DFT results

With HSE06+D3(BJ), we obtain for beta-tetrathiafulvalene (C6H4S4) (at 0.5 GPa) (remark: without LO-TO splitting) an ω_max(Γ) of 3255 cm-1. Calculations on indium nitride with DFT-LDA (remark: without LO-TO splitting) yield an ω_max(Γ) of 580 cm-1. Measurements on InN (F-43m) find a highest zone-centre phonon of 457 cm⁻¹ (film, Raman scattering). With MACE-MPA-0 (machine-learned potential), we obtain for RhIrNi2Al4 (Pmm2) (remark: without LO-TO splitting) an ω_max(Γ) of 343 cm-1. Calculations on OSe2TeY (P4/nmm, #129) with MACE-MPA-0 (machine-learned potential) (remark: without LO-TO splitting) yield an ω_max(Γ) of 425 cm-1. With SevenNet-l3i5 (machine-learned potential), we obtain for Ru2CuAl3 (P4/mmm) (remark: without LO-TO splitting) an ω_max(Γ) of 387 cm-1. Calculations on Br2Pb3S2 (C2/m, #12) with MACE-MPA-0 (machine-learned potential) (remark: without LO-TO splitting) yield an ω_max(Γ) of 209 cm-1. Calculations on AgCu3 (P63/mmc, #194) with MACE-MPA-0 (machine-learned potential) (remark: without LO-TO splitting) yield an ω_max(Γ) of 208 cm-1. Calculations on ordered Cd0.5Hg0.25Zn0.25Se0.25Te0.75 (Pmm2, #25) with r2SCAN meta-GGA (remark: without LO-TO splitting) yield an ω_max(Γ) of 186 cm-1. With MACE-MPA-0 (machine-learned potential), we obtain for 4H-germanium (remark: without LO-TO splitting) an ω_max(Γ) of 275 cm-1. In the lab, Ge (Fd-3m) shows a highest zone-centre phonon of 300 cm⁻¹ (at room temperature, by Raman spectroscopy, on intrinsic Ge). Calculations on Al4Ga2N3P3 (P3m1, #156) with DFT (PBEsol) (remark: without LO-TO splitting) yield an ω_max(Γ) of 735 cm-1. With PET-OMat-S (machine-learned potential), we obtain for AuCu6In (P-6m2, #187) (remark: without LO-TO splitting) an ω_max(Γ) of 214 cm-1. With PET-OMAD-S (machine-learned potential), we obtain for Mo3Ir2 (P4/mmm) (remark: without LO-TO splitting) an ω_max(Γ) of 260 cm-1. With DFT (PBEsol), we obtain for Hg2OSeTl4 (P2/m, #10) (remark: without LO-TO splitting) an ω_max(Γ) of 202 cm-1. With r2SCAN meta-GGA, we obtain for Cd2Zn2SSe3 (P3m1) (remark: without LO-TO splitting) an ω_max(Γ) of 314 cm-1. With r2SCAN meta-GGA, we obtain for ZrV2N (Cmmm) (remark: without LO-TO splitting) an ω_max(Γ) of 624 cm-1. Calculations on GaMn2Re (Fm-3m, #225) with MACE-MPA-0 (machine-learned potential) (remark: without LO-TO splitting) yield an ω_max(Γ) of 240 cm-1.